Simulation summary

Li2LuScCO2 (space group P2_1/m, #11); HISS; calculated HISS band gap 1.70 eV; calculated HISS minimum direct gap minus fundamental gap 0.01 eV
Mg3Sb2 (space group P2_13, #198); r²SCAN+rVV10; atomic volume 29.1 Å³/atom; vs lab value: Mg3Sb2 (P-3m1): volume = 26.18 Å³/atom (diffraction)
Zr3Ru2CuIn3 (space group P-62m, #189); r²SCAN with the coupling to phonons; linear specific heat coefficient at the r2SCAN level 16.72 mJ/(mol K²)
Sr6Sn2NF (space group Fm-3m, #225), (331) face; r2SCAN (remark: may be polar); surface formation energy 0.76 J/m²
LiHoMgWN4 (space group I-4, #82); r2SCAN; atomic volume 13.7 Å³/atom
CuCdPt2O6 (space group Cmmm, #65), temperature: 300; r²SCAN+U; Γ_4ph/Γ_total of heat-carrying phonons at 300 K (r2SCAN+U, BTE) 6.2 %; phonon mean free path at 50% cumulative lattice thermal conductivity at 300 K (BTE, r2SCAN+U) 130.6 nm
Rb2SnTe4 (space group Pnma), (210) surface; r²SCAN+rVV10 (remark: may be polar); surface formation energy 0.34 J/m²
CdInSbTe (space group R3m); r2SCAN; enthalpy of formation -0.39 eV atom⁻¹
In2AlSb3 (space group I-4m2, #119), (116) face; r²SCAN+rVV10; valence band maximum below the vacuum level 4.88 eV
BeTe (space group P63mc), (11-20) surface; r2SCAN; valence band maximum below the vacuum level 5.62 eV
Ca2Al3O6 (space group I-43m, #217); r2SCAN; αV/3 at 300 K (r2SCAN, full QHA) 3.9 ppm/°C; absolute ratio of negative- to positive-Grüneisen mode contributions to thermal expansion at 300 K, calculated with r²SCAN 29 %
TiAuAl (space group F-43m, #216), temperature: 300, bands: hse06, carriers: electrons, doping: 19; strained cells' levels (r²SCAN, without spin-orbit coupling); deformation potential Ξ of the conduction band 0.5 eV
LiTi5N6 (space group C2/m, #12); PBEsol; magnetization M 0.00 μ_B/atom
LiBiS2 (space group Pnma, #62); r2SCAN; enthalpy of formation -0.84 eV atom⁻¹
delafossite CuInO2 (space group R-3m, #166), temperature: 300, grain: 50; Boltzmann equation in PET-OMat, on a structure that the potential relaxed and DFT didn't; mean phonon thermal conductivity κph at 300 K and 50 nm grain size from the Boltzmann transport equation with a machine-learned interatomic potential 8.16 W/mK
PrBO3 (space group P2_1/m, #11); HSE06; atomic volume 12.5 Å³/atom
GaAl(BO3)2 (space group R-3, #148), temperature: 300, grain: 20; r2SCAN; max. principal κL (300 K, BTE, r2SCAN) 21.41 W/mK; mean κ_lat at 300 K with no phonon–isotope scattering (r2SCAN phonon BTE) 21.22 W/mK; four-phonon scattering rate of heat-carrying phonons normalized to their total rate at 300 K (Boltzmann equation, r2SCAN functional) 2.7 %; phonon MFP at 50% of cumulative κL at 300 K from the Boltzmann transport equation with r2SCAN 54.1 nm; aa component of the lattice thermal conductivity tensor at 300 K (BTE with r2SCAN force constants) 21.41 W/mK; BTE-calculated b-direction phonon thermal conductivity κph at 300 K in r2SCAN 21.41 W/mK
Sc2W3O12 (space group Pbcn); r²SCAN, harmonic; r2SCAN-calculated lowest optical vibrational frequency at Γ (minus sign for imaginary modes) 28 cm-1; highest zone-centre mode frequency from r²SCAN, neglecting LO–TO splitting 1031 cm-1; minimum r2SCAN phonon frequency at cell-doubling zone-boundary points (negative if imaginary) 17 cm-1; frequency of the most unstable phonon mode from r2SCAN (negative, or 0 if all modes are stable) 0 cm-1; r²SCAN maximum phonon frequency ω_max 1031 cm-1; average phonon frequency ⟨ω⟩ calculated with r2SCAN 384 cm-1
TiO2 (space group Pbcn, #60), gap: HSE06, wavelength: 589, thickness: 500; r²SCAN with independent particles and HSE06's gap, at 589 nm; refractive index at 589 nm (for photon energies below the direct gap) 2.54; Δn at 589 nm (for hν < direct Eg) 0.111
Nb2B (space group Cmcm); r2SCAN; D_calc 7.96 g/cm3; decomposition energy ΔEd (compound minus competing phases) 49 meV per atom; cohesive energy per atom 6.90 eV atom⁻¹; density of states at the Fermi level 0.60 per eV per atom
Mn2FeAg3 (space group P4/nmm); r2SCAN; maximum atomic magnetic moment μ_max 3.77 μ_B; saturation magnetic polarisation Js 0.00 T; abs((N_↑ − N_↓)/(N_↑ + N_↓)) at EF 0.00 %; energy of the lowest non-ferromagnetic order relative to the ferromagnetic state -72 meV per magnetic atom
BeZnSb4 (space group P41); r2SCAN; bulk modulus B0 48 GPa
PtGeTe (space group P213), carriers: electrons; HSE06; smallest principal electron effective mass (HSE06) 0.88 m₀; effective mass m* of electrons along the axis of largest mass from the HSE06 hybrid functional 0.88 m₀; assured DOS mass md* for electrons from HSE06 1.37 m₀; electron complexity factor (HSE06) 1.9; assured HSE06 conduction-band complexity factor 1.9; minimum vertical separation between the two lowest conduction bands near the CBM (HSE06) 0.00 eV
chalcopyrite CdGeP2 (space group I-42d, #122), (110) face; r2SCAN; valence band maximum below the vacuum level 5.60 eV
chalcopyrite ZnSnP2 (space group I-42d, #122); DD-r²SCANH with spin-orbit coupling; calculated energy gap 1.70 eV; vs lab value: band gap = 1.45 eV (298 K)
V2W2O11 (space group R-3m); r²SCAN+U (remark: without LO-TO splitting); highest phonon wavenumber at q = 0 (without LO–TO splitting) 1061 cm-1
Bi8TiF6 (space group P4/nmm, #129), (101) face; r2SCAN; surface formation energy 0.12 J/m²
LaY2Si6N11 (space group P4bm, #100); an optimally tuned hybrid (PBE-based, with a spin-orbit correction); offset of the lowest direct gap above the band gap, calculated with the optimally tuned hybrid 0.00 eV
LuCuO3 (space group Pnma, #62); r²SCAN+U, with HSE06's ε∞; highest zone-centre phonon wavenumber with the longitudinal-optical (LO) correction 626 cm-1
TiNbRu2 (space group Cmmm, #65), (150) face; r2SCAN; WF 3.83 eV
KBa11Ru3OsH24O3F (space group Pm); HSE06; calculated energy gap 3.29 eV
ZnBr2 (space group Ibam, #72); HSE06+D3; enthalpy of formation -0.96 eV atom⁻¹; vs lab value: ZnBr2 (I41/acd): formation enthalpy = -78.6 kcal/mol (298 K)